- antipolar orthorhombic (Pbca) Hf0.5Zr0.5O2 with Ba on 3.12% of the cation sites and compensating vacancies on 1.56% of the O sites, stress-free, one quasi-random Zr16Hf15BaO63 cell: LDA (remark: not checked against measurements) calculated band gap Eg (counting any defect levels) 3.89 eV
- H-MoSTe/MoSe2 van der Waals bilayer with AbA CbC stacking (Janus monolayer on top, ordered Te-Mo-S upward), site letters run upward, cations lowercase and anions uppercase, layers constrained to equal in-plane lattice constants: optB86b-vdW (remark: not checked against measurements) calculated band gap Eg 0.78 eV
- tetragonal (P42/nmc) phase of ZrO2 doped with Ca on 3.12% of cation sites, with 1.56% of the O sites vacant for charge compensation, polar-phase (111) in-plane lattice, ε∥ = +2%, this phase in its lowest-energy epitaxial orientation, single quasirandom Zr31CaO63 supercell: r2SCAN (remark: not checked against measurements; the tetragonal cell is distorted, and is tetragonal only on average) calculated band gap Eg (counting any defect levels) 4.32 eV
- non-polar orthorhombic (Pbcn) HfO2 with Ce on 6.25% of the cation sites, with the dopants filling adjacent cation planes in turn, normal to the polar phase's b axis, Hf30Ce2O64 periodic cell, no epitaxial constraint, relaxed lattice: HSE06 on r2SCAN+rVV10 geometries (remark: not checked against measurements) calculated band gap Eg (counting any defect levels) 4.26 eV
- NaCl-type AlN with Ge on 18.8% of cation sites, compensated by 6.25% cation-site vacancies, no applied stress, one SQS realization with cell contents Al36Ge9N48: HSE06 on r2SCAN+rVV10 geometries (remark: this method missed its lab check) calculated band gap Eg (counting any defect levels) 3.81 eV
- antipolar orthorhombic (Pbca) ZrO2 with Ti on 6.25% of the cation sites, clamped to the polar phase's (111) plane at -3% biaxial strain, in its own lowest orientation, one quasi-random Zr30Ti2O64 cell: PBEsol (remark: not checked against measurements) calculated band gap Eg (counting any defect levels) 3.12 eV
- 180° polarization domain wall on the (010) plane of orthorhombic ZrO2 (space group No. 29, Pca2_1), with the tetragonal pattern reversed and the polar layers shifted by half a cell, strained across the polar axis by -3% along a and 0% along b: HSE06 on r2SCAN+rVV10 geometries (remark: not checked against measurements) calculated band gap Eg (of a single domain, on the supercell's k-mesh) 5.57 eV, calculated band gap Eg (with the walls, on the supercell's k-mesh) 5.24 eV, upward shift of the valence band top from its single-domain position 0.07 eV, conduction band edge relative to a single domain's -0.26 eV
- planar-constrained hexagonal h-AlN with 16.7% of the cations replaced by In, epitaxially strained to the (0001) plane of the wurtzite phase at -2% biaxial strain, single Al40In8N48 SQS: HSE06 on r2SCAN+rVV10 geometries (remark: this method missed its lab check) calculated band gap Eg (counting any defect levels) 3.85 eV
- the 180° domain wall on (100) in polar orthorhombic (Pca21) HfO2, with the tetragonal pattern kept and the polar layers shifted by half a cell, at -2% biaxial strain across the polar axis: r2SCAN+rVV10 (remark: not checked against measurements) calculated band gap Eg (of a single domain, on the supercell's k-mesh) 4.97 eV, calculated band gap Eg (with the walls, on the supercell's k-mesh) 4.87 eV, upward shift of the valence band top from its single-domain position 0.06 eV, conduction band edge relative to a single domain's -0.04 eV
- cerium-doped ZrO2 in the polar Pca2_1 phase, Ce on 12.5% of cation sites, (111)-oriented film at -2% biaxial strain, single Zr28Ce4O64 special quasirandom structure: LDA (remark: not checked against measurements) calculated band gap Eg (counting any defect levels) 2.16 eV
- polar orthorhombic (Pca21) HfO2 with La on 6.25% of the cation sites and compensating vacancies on 1.56% of the O sites, (111) film at +2% biaxial strain, one quasi-random Hf30La2O63 cell: HSE06 on r2SCAN+rVV10 geometries (remark: not checked against measurements) calculated band gap Eg (counting any defect levels) 5.10 eV
- monoclinic (P21/c) HfO2 with Sc on 12.5% of the cation sites and compensating vacancies on 3.12% of the O sites, clamped to the polar phase's (001) plane at -2% biaxial strain, in its own lowest orientation, one quasi-random Hf28Sc4O62 cell: PBEsol (remark: not checked against measurements) calculated band gap Eg (counting any defect levels) 3.60 eV
- Ba-doped polar orthorhombic Hf0.5Zr0.5O2 (Pca2₁) with Ba on 3.12% of cation sites and charge-compensating vacancies on 1.56% of O sites, (111)-oriented film at -1% biaxial strain, single Zr16Hf15BaO63 special quasirandom structure: HSE06 on r2SCAN+rVV10 geometries (remark: not checked against measurements) calculated band gap Eg (counting any defect levels) 5.41 eV
- Cd-substituted ZnO in the rocksalt structure (Cd cation-site fraction 25%), no applied stress, one SQS realization with cell contents Zn36Cd12O48: r2SCAN+rVV10 (remark: the same calculation in HSE06 missed its lab check) calculated band gap Eg (counting any defect levels) 0.90 eV
- orthorhombic cadmium metastannate: DD-PBE0 on r2SCAN+rVV10 geometries calculated band gap Eg 2.82 eV [expt.: optical gap 3.0 eV (at an unstated temperature)]
- gadolinium and niobium co-doped tetragonal-phase HfO2 (P42/nmc), at 12.5% and 12.5% of cation sites, respectively, no applied stress, one SQS realization with cell contents Hf24Gd4Nb4O64: r2SCAN (remark: not checked against measurements; 4f levels left out) calculated band gap Eg (counting any defect levels) 3.68 eV